DFT results

With LDA, we obtain for TiSiN2O (Cc) a theoretical VBM–CBM gap of 2.44 eV.

Calculations on SnPbZrTiO6 (Imm2) with PBEsol yield an E_form of -2.47 eV/atom.

Calculations on 3C-germanium carbide with LDA yield a Hill-averaged shear modulus GH of 168.8 GPa, an E_Hill of 394.1 GPa, a C11 of 357.6 GPa, a C12 of 117.2 GPa, a C44 of 211.9 GPa and a VRH Poisson's ratio of 0.167.

With PBE, we obtain for Co2Pd3Ni3Ge8 (Pm) a theoretical VBM–CBM gap of 0.00 eV.

With MACE-MPA-0 (machine-learned potential), we obtain for RuCoSi4 (R-3m) (remark: doubtful: it relaxed to a cell whose proportions differ from the given one's by over 8%) a volume of 14.0 Å³ per atom.

Calculations on IrNi3Si2 (P-3m1) with PBE yield a ρ of 10.07 g cm⁻³, a mean nearest-neighbour distance of 2.381 Å, a unit-cell edge length a of 3.947 Å, a lattice parameter c of 5.191 Å and an average of the 14 shortest interatomic distances from the Ir site of 2.647 Å.

With PBEsol, we obtain for BaNi2AsSb (I4mm) (+3% uniaxial strain along [001]) a N(E) within ~0.2 eV of EF of 0.724 states/eV per atom, a strain energy of 1.354 meV/atom and an applied uniaxial stress (σ > 0 for tension) of 0.701 GPa.

With PBE, we obtain for Ge2BiSb3S8 (C222) an E_form of -0.17 eV/atom.

Calculations on GaAlPAs (Pmm2) (-2.4% uniaxial strain along [010], other dimensions held) with PBEsol yield an effective mass of electrons of 0.32 m0.

With PBEsol, we obtain for LiPt7 (Fm-3m) a volume of 14.5 Å³ per atom. As measured, it has a volume of 14.41 Å³/atom (diffraction).

Calculations on alpha-Sn (Fd-3m) with GFN1-xTB (tight binding) yield a volume of 34.4 Å³ per atom. As measured, it has a volume of 34.19 Å³/atom (diffraction).

With PBE, we obtain for Cs2GeSnCl6 (P4/mmm) an effective mass of electrons of 0.23 m0.

With r2SCAN, we obtain for titanium(IV) oxide-II (Pbcn) a ρ of 4.307 g cm⁻³, a mean nearest-neighbour distance of 1.881 Å, a unit-cell edge length a of 4.549 Å, a unit-cell parameter b of 5.516 Å, a lattice parameter c of 4.909 Å and an average of the 6 shortest interatomic distances from the Ti site of 1.973 Å. In experiments on TiO2 (Pbcn), the density is 4350 kg/m³, or 4.35 g/cm³ (α-PbO2 type, theoretical density from unit cell) and a = 4.531, b = 5.501, c = 4.906 Å (powder, on the paper's own axes).

With GW (G0W0 from PBE), we obtain for AlBNP (P3m1) (under biaxial strain of -1% in the (0001) plane) (remark: doubtful: the step to a band edge, which was taken from another method's bands, may not hold here) a theoretical VBM–CBM gap of 2.05 eV.

Calculations on In7GaN8 (P3m1) with PBEsol yield a volume of 15.0 Å³ per atom.

With PBE+D3, we obtain for an atomically thin sheet of Bi2SSeTe (+1.5% in-plane biaxial strain) (remark: doubtful) an electron affinity of 5.20 eV.

Calculations on Co3NiSi8 (Pm-3m) with PBEsol yield an E_form of -0.58 eV/atom.

With PBE, we obtain for Ca6PSbCl6 (P4/mmm) a theoretical smallest direct gap of 1.757 eV.

With LDA, we obtain for rutile tin(IV) oxide a volume of 11.7 Å³ per atom. Measurements on SnO2 (P42/mnm) find a volume of 11.92 Å³/atom (diffraction).

With rev-vdW-DF2, we obtain for MgGeSn4O6 (P4mm) (under an applied pressure of 3 GPa) an effective mass of electrons of 0.29 m0.

With PBE+U, we obtain for CuHgMnF6 (P-31c) a volume of 14.3 Å³ per atom.

Calculations on HfZrS2TeSe (Pm) (under biaxial strain of -3.6% in the (001) plane) with PBE+D3(BJ) yield a theoretical VBM–CBM gap of 0.00 eV.

Calculations on CoPt2NiSi4 (Pm) ((001) plane strained biaxially by +4.5%, remaining dimensions unchanged) with PBE yield a N(E) within ~0.2 eV of EF of 0.351 states/eV per atom, a strain energy of 64.03 meV/atom and a half-trace of the in-plane stress tensor (compression negative) of 14.77 GPa.

Calculations on B2 RuAl (Pm-3m) (-4.5% uniaxial strain along [001]) with PET-OMAD-S (machine-learned potential) yield a wavenumber of the lowest-lying optical phonon at the Brillouin zone centre (negative if imaginary) of 317.9 1/cm.

With EAM (force field), we obtain for Fe3Co2Ni (Cmmm) (remark: doubtful: it relaxed to a cell whose proportions differ from the given one's by over 8%) a volume of 11.4 Å³ per atom.

Calculations on In5As3Sb2 (I-4m2) (under biaxial strain of -2.4% in the (001) plane) with PBEsol yield a strain energy of 7.742 meV/atom and a half-trace of the in-plane stress tensor (compression negative) of -1.719 GPa.

With PBE, we obtain for Al3BN4 (P-43m) a Hill-averaged shear modulus GH of 144.5 GPa, an E_Hill of 356.1 GPa, a C11 of 343.4 GPa, a C12 of 160.4 GPa and a C44 of 196.3 GPa.

Calculations on Sr2CaMoO6 (Fm-3m) with PBE yield a unit-cell edge length a of 8.325 Å, a ρ of 4.689 g cm⁻³, a mean nearest-neighbour distance of 2.159 Å, a d_min(O–first shell) of 1.922 Å and a first-shell O bond distance (max.) of 1.922 Å.

Calculations on InGaAlP3 (Imm2) (under biaxial strain of +1% in the (001) plane) with PBEsol yield a first-shell Ga bond distance (max.) of 2.392 Å and an εzz (z normal to the (001) plane) of -1.033 %.

Calculations on GeSi2O6 (C2) with PBE yield a volume of 13.2 Å³ per atom.

With optB88-vdW, we obtain for WSeTe (Pm) (+2% biaxial strain in the (001) plane, other dimensions held) a N(E) within ~0.4 eV of EF of 0.304 states/eV per atom, a strain energy of 12.36 meV/atom and a half-trace of the in-plane stress tensor (compression negative) of 3.632 GPa.

With rVV10, we obtain for Mn2SbPSe6 (R3) ((0001) plane strained biaxially by +2.4%, remaining dimensions unchanged) a net magnetic moment μ of 0.80 Bohr magnetons per atom.